| compound | symmetry | case | experimental value | functional | remark | result |
|---|---|---|---|---|---|---|
| orthorhombic Er2RhSi3(111) | Fmmm | - | - | r2SCAN+rVV10 | - | work function 3.81 eV |
| hexagonal SrAlSbO | P63mc | - | - | r2SCAN+rVV10 | - | shear modulus 36 GPa; Young's modulus 89 GPa |
| LiHf2N3 | C2/m | - | - | r²SCAN | - | bulk modulus 192 GPa |
| ZrMo3Co3NiSi4 | P1 | - | - | r²SCAN | - | shear modulus 145 GPa; Young's modulus 361 GPa |
| Sc2S3-type lutetium(III) selenide | - | - | - | HSE06 | - | theoretical least direct gap 2.09 eV |
| BaTi6O13 | P-1 | - | - | HSE06 | - | theoretical least direct gap 4.34 eV |
| orthorhombic CsPt2Zn3 | Cmcm | - | - | r²SCAN | - | shear modulus 22 GPa; Young's modulus 60 GPa |
| Sr4Ag2O5 | C2/m | - | - | HSE06 | - | net moment 0.00 μB/atom |
| Na2Mg2Zr6Al2N3 | P-3m1 | - | - | r²SCAN | - | volume 19.2 Å³/atom |
| monoclinic Y2Sc2Zr3Ta4C8 | C2/m | - | - | r²SCAN | - | bulk modulus 134 GPa |
| tetragonal Cs3Ca2F7 | I4/mmm | - | - | r2SCAN+rVV10 | - | shear modulus 14 GPa; Young's modulus 37 GPa |
| half-Heusler NbCoSn | - | - | volume 17.53 Å³/atom (diffraction) | r²SCAN | - | volume 17.4 Å³/atom |
| cubic MnFe3N4 | P-43m | - | - | r²SCAN | - | bulk modulus 159 GPa |
| tetragonal Cu16Hg8Si7PoTe32 | P-42m | - | - | HSEsol | - | theoretical band gap 0.65 eV |
| Ir2Ga | Pbam | - | - | r²SCAN | - | shear modulus 129 GPa; Young's modulus 335 GPa |
| cubic TiPd4Zn3 | Im-3m | - | - | r²SCAN | - | bulk modulus 157 GPa |
| trigonal YPtSbO6 | P-31c | - | - | r²SCAN | - | shear modulus 73 GPa; Young's modulus 191 GPa |
| Ba2SrAs4 | Fdd2 | (311) surface | - | r2SCAN+rVV10 | may be polar | surface energy 0.66 J/m2 |
| tetragonal Co5Rh16Ge7(001) | P4/mmm | slab: large | - | r²SCAN | - | adsorption energy of N by r2SCAN -0.57 eV; adsorption energy of O by r2SCAN 0.65 eV; adsorption energy of N less that of O by r2SCAN -1.22 eV |
| monoclinic Ag2CdGeSeS3 | Pc | - | - | r²SCAN | - | theoretical least direct gap 1.14 eV |
| ζ-vanadium(V) oxide | - | - | V2O5 (Pmmn): band gap 2.06 eV (powder, diffuse reflectance) | r2SCANh | - | theoretical band gap 2.61 eV |
| Cd5(BO3)2F4 | P21/c | - | - | HSE06 | - | energy of formation -1.98 eV/atom |
| tetragonal Cu16AuIn8Al7S32 | P-4 | - | - | r2SCANh | the magnetic order is undecided | largest atomic moment 0.21 μB; magnetisation 0.02 T |
| rhombohedral Pd3Te2 | R32 | - | - | r²SCAN | - | volume 21.5 Å³/atom |